Computed values

BaScSn(100) surface in P4/nmm, no. 129, 12.4 Å thick; r2SCAN+rVV10; surface energy 0.92 J m⁻²
Mo3Al2C in P4132, no. 213, aluminum-site indium (In_Al), 1 in every 8 substituted; r2SCAN+SOC; N(E) within ~0.4 eV of EF 0.614 states/eV per atom
ScAuO3 in Cmmm, no. 65, gold-site cobalt (Co_Au) (site 2 of 2), 1 in every 6 substituted; PBEsol; cell spin magnetic moment 2 μB; maximum site-projected spin moment 1.607 μB
Ba3Sc2WO9 in P-3m1, no. 164, neutral barium-site vacancy (V_Ba) (site 1 of 2), 30-atom host supercell, chemical potentials taken from the elemental phases; WC (remark: doubtful: it includes the strain energy of another functional's geometry); E_f 9.35 eV
Li2ScRhO4 in P2/m, no. 10, lithium-site cadmium (Cd_Li) (site 2 of 2), 1 in every 8 substituted; TPSSh; computed largest energy gap near the Fermi level 2.175 eV; computed energy gap between occupied and unoccupied states 0.000 eV
Ba2In2AsP in Pmn21, no. 31; r2SCAN; density ρ 5.392 g/cc; mean NN distance 2.851 Å; lattice parameter a 5.052 Å; unit-cell parameter b 7.824 Å; c 9.508 Å; average distance from P to its 2 nearest neighbors 2.673 Å
Sc3CP(110) surface in Cmcm, no. 63, 6.6 Å thick; AM05; N(E) within ~0.2 eV of EF 1.037 states/eV per atom
InGaZnO4 (IGZO) in R3m, no. 160, gallium-site iridium (Ir_Ga), 1 in every 4 substituted; DSH; computed energy gap between occupied and unoccupied states 2.764 eV; cell spin magnetic moment 2 μB
CsHS (cesium hydrosulfide) in I4/m, no. 87; r2SCAN; lattice parameter a 8.298 Å; c 9.173 Å [observed: a = 8.202, c = 9.024 Å (powder diffraction)]
Ge3Si11 in Cm, neutral Si-on-Ge antisite (site 3 of 3), 28-atom cell; mBJ; computed largest energy gap near the Fermi level 1.208 eV; computed energy gap between occupied and unoccupied states 1.208 eV
RuZn3(100) surface in I4/mmm, no. 139, 5.6 Å thick; PET-MAD-S 1.6 (machine-learned potential); surface energy 1.78 J m⁻²
CoFCl in P21/m, no. 11, two-dimensional crystal, layer number N = 1; mTASK; net spin moment 1.00 μB per atom